DFT results

Q: What does r2SCAN+D3(BJ) give for trigonal Pt2TiSSe5 (space group P3m1)?
A: The cell parameter a is 3.639 Å, the lattice parameter c is 16.65 Å, the density is 7.524 g/cm³, the average nearest-neighbor distance ⟨d_NN⟩ is 2.502 Å, the shortest Pt–X distance (X in the first shell) is 2.420 Å and the maximum first-shell Pt–neighbour separation r_max is 2.496 Å.

Task: estimate the PBEsol result for rhombohedral Mn3PtCo4 (space group R3m) (remark: doubtful).
Answer: cell parameter a 2.521 Å, lattice parameter c 48.52 Å, density 11.11 g/cm³ and average nearest-neighbor distance ⟨d_NN⟩ 2.422 Å

Task: estimate the PBEsol result for orthorhombic UGe2 (space group Cmmm) (+1.5% isotropic strain within the (100) plane).
Answer: cell parameter a 3.992 Å, unit-cell parameter b 13.83 Å, lattice parameter c 4.240 Å, density 10.88 g/cm³, average nearest-neighbor distance ⟨d_NN⟩ 2.837 Å and shortest U–X distance (X in the first shell) 2.865 Å
In the lab, UGe2 (orthorhombic, Cmmm) shows a = 4.04, c = 4.12 Å (Cmmm setting, on the paper's own axes).

Q: What does HSE06 give for CsNbN2 (space group Fd-3m)?
A: The cell parameter a is 8.858 Å, the density is 4.851 g/cm³ and the average nearest-neighbor distance ⟨d_NN⟩ is 2.357 Å.
As measured, it has a = 8.74 Å (single crystal, single-crystal X-ray diffraction).